Calculated properties

PET-OMAD-S+D3(BJ) (machine-learned potential) run on Al₄TeSe₂S, isolated sheet finished: lowest optical-branch frequency at the BZ center (negative for an imaginary mode) = 37.50 1/cm
GGA-PBE run on cubic perovskite NbSrO₃ (Pm3̄m), under biaxial strain of +1% in the (001) plane finished: average DOS within approximately ±0.2 eV of the Fermi level = 0.256 states/eV per atom, total energy per atom referenced to zero strain = 2.582 meV/atom, mean in-plane normal stress in the tension-positive convention = 3.364 GPa
PET-OMat-S (machine-learned potential) run on CrVO4-type ferric phosphate, under biaxial strain of -1% in the (001) plane finished: atomic volume = 11.1 Å³/atom; vs expt.: unstrained FePO4 (P3121): volume 13.62 Å³/atom (173 K, diffraction)
PET-OMat-S (machine-learned potential) run on FeNiPBr, isolated sheet finished: lowest optical-branch frequency at the BZ center (negative for an imaginary mode) = 85.36 1/cm
GGA-PBEsol run on monoclinic ZnC₂Se₂ (Pc), 4 GPa finished: theoretical electronic band gap = 0.00 eV
GGA-PBE run on AlB3N4 (P-4m2), -3% biaxial strain in the (110) plane finished: m_e* = 0.47 mₑ
PBE+D3(BJ) run on Nb2SeTe3 (P3m1) (remark: without LO-TO splitting) finished: highest phonon wavenumber at q = 0 (without LO–TO splitting) = 270 1/cm
MACE-MPA-0 (machine-learned potential) run on La3BiAl2O9 (P4/mmm) finished: atomic volume = 13.1 Å³/atom